Computed values

crystal	symmetry	case	method	remark	result	experiment
orthorhombic ordered PtGe0.5Si0.5	Pmn2_1	-	DFT-PBE	doubtful: it includes the strain energy of another functional's geometry	formation enthalpy -0.6 eV/atom	-
(110)-oriented body-centered tetragonal indium metal surface	-	19.5 Å film	DFT (LDA)	-	workfunction 4.2 eV	In (tetragonal, I4/mmm): work function 4.12 eV
trigonal ordered W0.5Mo0.5S1.75Te0.25	P3m1	-	r2SCAN+D3(BJ)	-	lattice constant a 3.210 angstrom; cell length c 25.18 angstrom	-
rhombohedral Sb2SeTe2	R3m	nanosheet, 1 layer	rev-vdW-DF2	-	formation enthalpy -0.1 eV/atom	-
gold	-	(111)-oriented film, about 9 Å thick, with In for the outermost Au	DFT-r2SCAN	-	workfunction 4.2 eV	-
(11-20)-oriented rhombohedral ordered CdS0.5Se0.5 surface	R3m	8.6 Å film	HSE06@PBE	-	calculated E_gap 2.3 eV	-
monoclinic Sn3S2Se4	C2/m	-	r2SCAN+D3(BJ)	-	atomic volume 25 Å³/atom	-
trigonal rubidium hexafluorostannate(IV)	P-3	-	PBE+D3	-	calculated largest gap near EF 5.292 eV; calculated E_LUMO − E_HOMO 5.292 eV	-
ordered CrI0.5ClBr1.5	-	nanosheet	DFT-PBE	-	CBM depth below vacuum 4.8 eV	-
Zn5SeTe4	I-4	-	DFT-PBE	doubtful: it includes the strain energy of another functional's geometry	formation enthalpy -0.5 eV/atom	-
NbMoN2	Imm2	S substituting for N (next to 4 Mo and 2 Nb), 12.5% S	DFT-PBEsol	-	lattice constant a 2.951 angstrom; lattice constant b 11.58 angstrom; cell length c 5.057 angstrom; mean dopant-site bond length (CN = 6) 2.381 angstrom; change in cell volume per atom 5.995 %	-
monoclinic ThPd4Al8	C2/m	neutral missing Al atom (10-fold site), 26-atom cell, from the pure elements	DFT-r2SCAN	-	ΔEf 1.7 eV	-
tetragonal La2FeCoSi2	P-4m2	Au atom occupying a Co lattice site, 1 in 4	DFT-r2SCAN	doubtful: the average over energy may be far from the value at the Fermi level itself, and can even change the other way	mean density of states in a window of roughly ±0.4 eV centred on EF 0.458 states/eV per atom	-
gamma-gallium monoselenide	-	nanosheet, 3 layers	HSE06+D4	-	ionisation energy 5.8 eV	GaSe (P-6m2): ionisation energy 5.4 eV (ultraviolet photoemission in ultrahigh vacuum)
monoclinic ordered Hf0.25Zr0.5Ti0.25N	P2/m	Mo atom occupying a Zr lattice site (site 2 of 2), 1 in 8	DFT-PBEsol	-	mean density of states in a window of roughly ±0.4 eV centred on EF 0.350 states/eV per atom	-
orthorhombic CuGaSSe	I2_12_12_1	-	DFT-PBE	-	calculated largest gap near EF 0.289 eV; calculated E_LUMO − E_HOMO 0.289 eV	CuGaSSe (I-42d): optical gap 1.92 eV (absorption)